Computed values

α-BeCl2, +3.6% isotropic strain within the (001) plane by GW (G0W0 from PBE) -> calculated VBM–CBM gap 9.21 eV
CdSn2ZnO4 [Imm2], at 6 GPa by r2SCAN+D3(BJ) -> longest center-to-vertex distance in the Zn coordination polyhedron 2.003 Å, relative volume change -11.74 %
Cd2SeS [P-4m2] by CHGNet 0.3.0+D3(BJ) (machine-learned potential) -> min. optical phonon freq. at Γ (imag. as negative) 48.54 1/cm
InS [P6_3/mmc, No. 194] by r2SCAN+D3(BJ) (remark: doubtful: it includes the strain energy of another functional's geometry) -> ΔH_f -0.75 eV/atom; vs observed: InS (Pnnm): formation enthalpy = -133.9 kJ/mol (298 K)
α-PbF2, +1.2% isotropic strain within the (001) plane by PBEsol -> low-frequency dielectric constant 41.4; vs observed: unstrained PbF2 (cubic, Fm-3m): static permittivity = 29.3 (temperature doubtful, printed as about 20 K)
VHfO4 [R-3m, No. 166] by TPSS (remark: doubtful: it includes the strain energy of another functional's geometry) -> ΔH_f -2.78 eV/atom
MnZnC2O6 [R-3] by PBEsol -> elastic stiffness constant C44 42.43 GPa, maximum local spin moment 4.488 μ_B, Poisson's ratio (Voigt–Reuss–Hill average) 0.318, polycrystalline P-wave velocity 6.751 km/s, isotropic aggregate V_S 3.487 km/s, θ_D^el 544.8 K
MoVTaO8 [Cm, No. 8], uniaxial strain ε = -2% along [001] by PBEsol -> electron band mass 1.10 m₀
PbInLi2 [P6_3/mmc, No. 194] by PBEsol (remark: doubtful: differences from other cells or methods may come from unequal k-meshes, smearings or other settings) -> min. optical phonon freq. at Γ (imag. as negative) -51.34 1/cm
pyrite-type SnO2 by PBE -> cell volume per atom 11.4 Å³/atom; vs observed: SnO2 (P42/mnm): volume = 11.91 Å³/atom (diffraction)
InP, uniaxial strain ε = -1% along [110] by PBE (remark: without LO-TO splitting) -> top zone-centre optical mode 293 1/cm; vs observed: unstrained InP (zinc blende (B3), F-43m): highest zone-centre phonon = 306.9 cm⁻¹ (confocal micro-Raman)
BaCaLuAsO6 [P42/mmc], +2% biaxial strain in the (001) plane by PET-OMat-S (machine-learned potential) -> cell volume per atom 13.5 Å³/atom
HfSnTe4, sheet by PBEsol+SOC (remark: doubtful) -> electronic DOS in a window of about ±0.2 eV centered on the Fermi energy 0.330 states/eV per atom
GaMn3N [P4/mmm, No. 123], +3% isotropic strain within the (001) plane by PBEsol (remark: not the ground state; doubtful: the cells may be in different spin or electronic states, so their differences needn't come from the stated change) -> cell volume per atom 11.0 Å³/atom; vs observed: unstrained GaMn3N (Pm-3m): volume = 11.85 Å³/atom (diffraction)
WS3 [P4/nmm, No. 129] by LDA -> cell volume per atom 27.0 Å³/atom
AlGaSb2 [Cm, No. 8], uniaxial strain ε = +3.6% along [100] by PBEsol -> longest center-to-vertex distance in the Ga coordination polyhedron 2.710 Å, mean transverse normal strain -0.734 %
GaIn3P4 [P-43m, No. 215], -1% isotropic strain within the (001) plane by PBEsol -> electron band mass 0.07 m₀
Ga3NPAs [P3m1], +2.4% biaxial strain in the (11-20) plane by r²SCAN -> calculated VBM–CBM gap 0.00 eV
TaNb3As2Bi2 [Pmm2] by SevenNet-l3i5 (machine-learned potential) (remark: doubtful: it relaxed to a cell whose proportions differ from the given one's by over 8%) -> ΔH_f -0.12 eV/atom
In2ScYN4 [P2/m, No. 10] by PBEsol -> cell volume per atom 12.6 Å³/atom
MoWZrC2 [R3m, No. 160] by PET-OMat-S (machine-learned potential) -> cell volume per atom 12.9 Å³/atom
Na5LiSe6 [P-62m] by PBEsol -> ΔH_f -0.79 eV/atom
B2 AlNi by PBEsol -> incompressibility 174 GPa; vs observed: bulk modulus = 166 GPa
KSbS2 [C2/c, No. 15], +1.12% [001]/[010] shear strain by r²SCAN -> mean nearest-neighbour distance 2.633 Å, shortest K nearest-neighbour distance 3.218 Å, longest center-to-vertex distance in the K coordination polyhedron 3.238 Å
HgSr2H6 [I4/mmm, No. 139] by PET-OMAD-S (machine-learned potential) -> elastic stiffness constant C44 22.45 GPa, Poisson's ratio (Voigt–Reuss–Hill average) 0.282, polycrystalline P-wave velocity 3.388 km/s, isotropic aggregate V_S 1.868 km/s, θ_D^el 268.0 K
Ga4Al4As7Sb [Pm] by r²SCAN (remark: doubtful: it includes the strain energy of another functional's geometry) -> ΔH_f -0.50 eV/atom
KLaO2 [P6_3/mmc, No. 194], under 1 GPa by PBEsol -> lattice parameter a 3.727 Å, unit-cell edge length c 14.24 Å, volumetric mass density 4.071 g/cm³, mean nearest-neighbour distance 2.430 Å, shortest La nearest-neighbour distance 2.430 Å, longest center-to-vertex distance in the La coordination polyhedron 2.430 Å; vs observed: KLaO2 (α-NaFeO2 type, R-3m) at ambient pressure: density = 4.72 g/cm³ (X-ray density)
CdAuGe8 [Cmmm, No. 65] by PET-OMAD-S (machine-learned potential) -> cell volume per atom 20.4 Å³/atom
Zn3Cd2O5 [Imm2, No. 44], constrained to the Mg2Zn3O5 lattice by PBE -> mean nearest-neighbour distance 1.956 Å, mean bond length between the Cd site and its 4 nearest neighbours 2.131 Å
MgSnO2 [P21/m], -0.5% uniaxial strain along [010] by revPBE+D3(BJ) -> m_h* (harmonic average over directions) 1.145 m₀, elastic strain energy 0.097 meV atom⁻¹, uniaxial stress σ (positive in tension) -0.299 GPa
ReMnSr2Sb4 [I-4m2, No. 119] by LDA -> net spin moment 0.33 Bohr magnetons per atom
CsKAgScCl6 [F-43m] by PBE -> ΔH_f -1.79 eV/atom